Computed values

| formula | symmetry | measured | functional | result |
|---|---|---|---|---|
| tetragonal LiFeSe2 | No. 122 | - | r²SCAN+rVV10 | largest atomic moment 3.48 μB; magnetisation 0.00 T; lead of parallel spins over the best other order -456 meV per magnetic atom |
| trigonal Na3Sc(BO3)2 | No. 164 | Na3Sc(BO3)2 (P21/c): volume = 11.13 Å³/atom (153 K, diffraction) | r²SCAN | volume 11.7 Å³/atom |